First-principles data

- CoFeNi [Imm2], +1.5% uniaxial strain along [010]: DFT (PBE) density of states within about 0.2 eV of the Fermi level 0.998 states/eV per atom, mean Fermi velocity 2.704 10⁵ m/s, spin polarisation near the Fermi level -66.86 %, largest spin moment on one atom 2.314 μB
- HgPbTe<sub>2</sub> [R-3m], at 1 GPa: DFT (PBEsol) density of states within about 0.2 eV of the Fermi level 0.351 states/eV per atom, mean Fermi velocity 7.311 10⁵ m/s
- Mn2BiAs [P-6m2]: DFT (PBEsol) density of states within about 0.2 eV of the Fermi level 0.547 states/eV per atom, mean Fermi velocity 3.989 10⁵ m/s, spin polarisation near the Fermi level 8.34 %, largest spin moment on one atom 2.893 μB
- AlNb<sub>2</sub>TaW<sub>4</sub> [P4/mmm]: PBE+SOC density of states within about 0.2 eV of the Fermi level 0.778 states/eV per atom
- cubic perovskite monostrontium ruthenate: r2SCAN meta-GGA (remark: not the ground state) density of states within about 0.2 eV of the Fermi level 0.239 states/eV per atom, spin polarisation near the Fermi level -61.08 %
- RhTi [Pm-3m], on the lattice of FeRh: r2SCAN meta-GGA density of states within about 0.2 eV of the Fermi level 1.231 states/eV per atom, mean Fermi velocity 3.967 10⁵ m/s, elastic constant C11 226.2 GPa, elastic constant C12 346.0 GPa, elastic constant C44 88.05 GPa
- AsInPSb [Pmm2]: LAK density of states within about 0.2 eV of the Fermi level 0.246 states/eV per atom, mean Fermi velocity 7.345 10⁵ m/s
- C<sub>3</sub>Ge<sub>2</sub> [R3m]: optB88-vdW density of states within about 0.2 eV of the Fermi level 0.154 states/eV per atom
- C<sub>4</sub>HfMoTa<sub>2</sub> [R3m], -1.5% uniaxial strain along [1-100]: DFT (PBEsol) density of states within about 0.2 eV of the Fermi level 0.312 states/eV per atom, energy relative to the unstrained cell 3.894 meV/atom, uniaxial stress, positive in tension -7.511 GPa
- BiRbTl<sub>2</sub> [Fm-3m]: DFT-LDA density of states within about 0.2 eV of the Fermi level 0.221 states/eV per atom, mean Fermi velocity 7.096 10⁵ m/s
- ordered Zr<sub>0.25</sub>Ti<sub>0.75</sub>Si<sub>0.5</sub>Ge<sub>0.5</sub> [Pmmm], at 12 GPa: DFT (PBE) density of states within about 0.2 eV of the Fermi level 0.545 states/eV per atom
- Ni2InSb [P21], at 6 GPa: DFT-LDA density of states within about 0.2 eV of the Fermi level 0.426 states/eV per atom
- ordered W<sub>0.25</sub>Mo<sub>0.75</sub> [P2/m]: DFT (PBE) density of states within about 0.2 eV of the Fermi level 0.568 states/eV per atom, mean Fermi velocity 7.173 10⁵ m/s
- B<sub>2</sub>CoFe<sub>2</sub>Ni [Fmm2], +1.5% biaxial strain in the (001) plane: DFT-LDA density of states within about 0.2 eV of the Fermi level 1.103 states/eV per atom, spin polarisation near the Fermi level -32.33 %, largest spin moment on one atom 1.421 μB, energy relative to the unstrained cell 3.894 meV/atom, mean in-plane stress, positive in tension 5.604 GPa
- tellurium [Pm-3m]: r2SCAN meta-GGA density of states within about 0.2 eV of the Fermi level 0.557 states/eV per atom, mean Fermi velocity 15.75 10⁵ m/s, energy relative to the P3221 structure 79.41 meV/atom
- C<sub>3</sub>GeSi<sub>4</sub> [Amm2]: r2SCAN+rVV10 density of states within about 0.2 eV of the Fermi level 0.092 states/eV per atom
- Co<sub>2</sub>FeNi<sub>2</sub>Pt<sub>3</sub> [P4mm]: RPBE density of states within about 0.2 eV of the Fermi level 1.246 states/eV per atom, spin polarisation near the Fermi level -64.70 %, largest spin moment on one atom 2.833 μB
- PtSe<sub>4</sub>Zr [P-3m1], +1.6% biaxial strain in the (0001) plane, other dimensions held: GFN1-xTB (tight binding) (remark: doubtful: it relaxed to a cell whose proportions differ from the given one's by over 8%) density of states within about 0.2 eV of the Fermi level 0.380 states/eV per atom, energy relative to the unstrained cell 5.126 meV/atom, mean in-plane stress, positive in tension 2.329 GPa
- SrFeNO2 [P4/mmm]: DFT (PBE) density of states within about 0.2 eV of the Fermi level 0.450 states/eV per atom, spin polarisation near the Fermi level -8.16 %, largest spin moment on one atom 2.069 μB
- Li [Im-3m]: DFT (PBE) density of states within about 0.2 eV of the Fermi level 0.480 states/eV per atom, mean Fermi velocity 8.359 10⁵ m/s, shear modulus (Hill average) 4.44 GPa, Young's modulus (Hill average) 12.06 GPa, elastic constant C11 15.20 GPa, elastic constant C12 13.74 GPa; vs lab value: shear modulus 4.3 GPa (bcc), Young's modulus 7.82 GPa (acoustic pulse-echo), C11 13.5 GPa (bcc, 298 K), C12 11.4 GPa (bcc, 298 K)
- AuInSe<sub>2</sub> [P3m1]: PW91 density of states within about 0.2 eV of the Fermi level 0.193 states/eV per atom
- Heusler InNi<sub>2</sub>Sc: DFT-LDA density of states within about 0.2 eV of the Fermi level 0.583 states/eV per atom, mean Fermi velocity 5.064 10⁵ m/s
- CrRh<sub>3</sub> [Pm-3m]: DFT (PBE) density of states within about 0.2 eV of the Fermi level 0.996 states/eV per atom, mean Fermi velocity 4.560 10⁵ m/s, spin polarisation near the Fermi level 35.60 %, largest spin moment on one atom 1.817 μB
- copper [Fm-3m]: revPBE density of states within about 0.2 eV of the Fermi level 0.309 states/eV per atom, mean Fermi velocity 10.82 10⁵ m/s, shear modulus (Hill average) 47.59 GPa, Young's modulus (Hill average) 126.9 GPa, elastic constant C11 160.2 GPa, elastic constant C12 110.6 GPa; vs lab value: shear modulus 48.3 GPa (293 K, 99.9% purity), Young's modulus 120 GPa (fcc), C11 168 GPa (fcc, single crystal, 298 K), C12 121.4 GPa (cubic, single crystal, 298 K)